ilmenite (iron titanium trioxide)
functional: PBE+U
remark: in the listed cell's axes, as a mean over any domains of the calculated P-1 structure
elastic constant C11: 280 GPa
elastic constant C12: 147 GPa
elastic constant C13: 102 GPa
elastic constant C33: 227 GPa
elastic constant C44: 42.4 GPa
elastic constant C66: 66.4 GPa

BiMn2O5 [Pbam]
functional: vdW-DF3-opt2
elastic constant C33: 279 GPa
elastic constant C44: 81.4 GPa
elastic constant C66: 69.2 GPa

Sr(NO₃)₂ (strontium dinitrate) [Pa3̄, #205]
functional: r2SCAN0
calculated least direct gap: 7.19 eV

Pd₃Si [Pnma, #62]
functional: r2SCAN-L
lattice constant a: 5.888 Å
lattice constant b: 7.593 Å
lattice constant c: 5.310 Å
lab value: a = 5.735, b = 7.555, c = 5.26 Å (diffraction, on the paper's own axes)

rhombohedral perovskite lanthanum aluminium oxide
functional: GGA-PBE
isotropic shear modulus: 95.7 GPa
isotropic Young's modulus: 244 GPa
isotropic Poisson's ratio: 0.275
elastic constant C11: 319 GPa
elastic constant C12: 129 GPa
elastic constant C13: 93.4 GPa
lab value: C11 = 337 GPa (Brillouin scattering and ultrasound), C12 = 151 GPa (Brillouin scattering and ultrasound), C13 = 93 GPa (Brillouin scattering and ultrasound)

alpha-NaVO3 [C2/c]
functional: revPBE
formation energy: -2.2 eV/atom
lab value: formation enthalpy = -274.04 kcal/mol (298 K)

Zn₂MoO₄(TeO₃) [P2₁, #4]
functional: HSEsol
volume: 14 Å³/atom
lab value: volume = 14.14 Å³/atom (293 K, diffraction)

Sr₂ZnSn₂OS₆ [P4̄2₁m, #113]
functional: HSE
lattice constant a: 9.721 Å
lattice constant c: 6.377 Å
lab value: a = 9.664, c = 6.33 Å (tetragonal)

SrIn₂As₂ [P6₃/mmc, #194]
functional: HSEsol
calculated least direct gap: 0.25 eV

Cu₃PS₄ (copper(I) tetrathiophosphate) [Pmn2₁, #31]
functional: PBE+D3
calculated band gap: 1.1 eV

permingeatite (Cu₃SbSe₄)
functional: vdW-DF3-opt2
bulk modulus: 63 GPa

CsMnBr₃ (caesium manganese bromide) [P6₃/mmc, #194]
functional: r2SCANh
isotropic shear modulus: 6.23 GPa
isotropic Young's modulus: 16.4 GPa
isotropic Poisson's ratio: 0.321
elastic constant C11: 28.1 GPa
elastic constant C12: 9.7 GPa
elastic constant C13: 5.4 GPa